First-principles data

With r²SCAN, we obtain for I on the Se site (site 4 of 4) in ordered Mg$_{0.5}$Zn$_{0.5}$S$_{0.5}$Se$_{0.5}$ (No. 6) (1/8 substitution) a cell length a of 7.011 Å, a unit-cell parameter b of 4.015 Å, a lattice constant c of 13.18 Å, an average distance from the dopant site to its 4 nearest neighbors of 2.986 Å and a relative change in mean atomic volume of 2.104 %.
Calculations on tetragonal strontium stannate (No. 140) with MACE-MPA-0 (machine-learned potential) yield an atomic volume of 13.7 Å³/atom. In the lab, SrSnO3 (Pnma) shows a volume of 13.07 Å³/atom (diffraction).
Calculations on LiNaO$_4$W (No. 146) with r²SCAN yield an electron effective mass of 0.75 m_e.
Calculations on the ordered Sc$_{0.5}$Al$_{0.5}$N(11-20) surface (No. 156) (film 8.3 angstroms in thickness) with HSE06 yield an ionisation energy of 5.08 eV.
With HSE06, we obtain for the (10-10) surface of MgZn2F6 (P-31m) (17.7 Å film) a calculated E$_g$^dir of 6.923 eV.
Calculations on the In$_3$Ir(110) surface (No. 62) (film 11.1 angstroms in thickness) with vdW-DF-C09 yield a density of states within about 0.2 eV of the Fermi energy of 0.425 states/eV per atom.
Calculations on C15 Fe$_2$La with GGA-PBEsol yield a density of states within about 0.4 eV of the Fermi energy of 1.119 states/eV per atom, a spin polarization P close to the Fermi level of -45.33 % and a largest local spin magnetic moment μ$_{spin}$ of 1.919 μB.
With r2SCAN+D3(BJ)-ATM, we obtain for the BaGeInPd$_2$(100) surface (No. 129) (film 4.5 angstroms in thickness) a density of states within about 0.2 eV of the Fermi energy of 0.424 states/eV per atom.